Computed values

CdHgSTe (P3m1), (11-20) surface, 8.7 Å film / PBE (remark: doubtful: it includes the strain energy of another functional's geometry) / γ_surf: 0.08 J/m2
(110) zinc-blende CuCl surface (F-43m, cubic), slab thickness = 3.8 Å / PET-MAD-S 1.6 (machine-learned potential) / γ_surf: 0.13 J/m2
monoclinic Ga₂Se₃, neutral Ga-site vacancy (VGa) (site 1 of 2), 30 atoms/cell / LDA (remark: doubtful: the moment doesn't fit the electron count, so bands are partly filled on this k-mesh) / total magnetic moment per cell: 0.729 Bohr magnetons / largest local spin magnetic moment μ_spin: 0.187 Bohr magnetons
Si5Ge2Sn3 (R3m), P substituting for Si (site 3 of 5), 20% P / PBEsol (remark: doubtful) / density of states N(E) averaged over approximately EF ± 0.4 eV: 0.172 states/eV per atom
SrZnNF (P4/nmm), (100) surface, 3.7 Å film / HSE06@PBE / conduction band minimum below the vacuum level: 1.96 eV
(110) Li₂RhGa surface (F-43m, cubic), slab thickness = 8.4 Å / PBE / work function: 3.60 eV
vacancy-ordered double perovskite Cs₂TeI₆ / r2SCAN / unit-cell parameter a: 11.90 angstrom [experiment: a = 11.709 Å (300 K, time-of-flight neutron powder diffraction)]
WO₂ (Cmcm, orthorhombic), neutral O-site vacancy (VO), 24 atoms/cell / PBEsol (remark: doubtful: the average over energy may be far from the value at the Fermi level itself, and can even change the other way) / density of states N(E) averaged over approximately EF ± 0.4 eV: 0.695 states/eV per atom
WTe₂ (Pmn2₁, orthorhombic) / LDA / density of states N(E) averaged over approximately EF ± 0.4 eV: 0.305 states/eV per atom
CoPtNi, (001)-cut slab, approximately 13 Å in thickness, {0001}-oriented in the parent hexagonal frame, aluminum in place of the outermost platinum / PBEsol / density of states N(E) averaged over approximately EF ± 0.2 eV: 1.162 states/eV per atom / spin polarization ratio near the Fermi energy: -55.79 % / largest local spin magnetic moment μ_spin: 1.726 Bohr magnetons
Sc₂Ge₂Te₅ (P-3m1, trigonal) / r²SCAN+rVV10 / computed widest band gap in the vicinity of the Fermi level: 0.781 eV / computed occupied-unoccupied gap: 0.781 eV
Cs2IBr (I4/mmm), neutral Br vacancy, under -0.8% of biaxial strain in the (001) plane, 32-atom cell, from the pure elements / PBEsol / formation energy E_f: 4.12 eV
Mg₄ZnCd₂O₇ (Cm, monoclinic) / HSE03 (remark: doubtful: it includes the strain energy of another functional's geometry) / mixing energy relative to Mg₄Zn₃O₇ and Mg₄Cd₃O₇ in the C2/m structure: 18.48 meV atom⁻¹
TiSe₂ (C2/m, monoclinic) / vdW-DF2 / density of states N(E) averaged over approximately EF ± 0.4 eV: 0.314 states/eV per atom
Ta₂O₅, (010)-cut slab, film thickness ~13 Å / HSE03 / conduction band minimum below the vacuum level: 4.49 eV
Ge2Si3C3Sn2 (P3m1), P substituting for C (site 1 of 3), 1 in 9 / PBEsol / unit-cell parameter a: 3.646 angstrom / cell parameter along the c axis: 14.96 angstrom / mean separation between the doped site and its nearest neighbour (NN): 2.228 angstrom / relative variation of the volume per atom: 3.762 %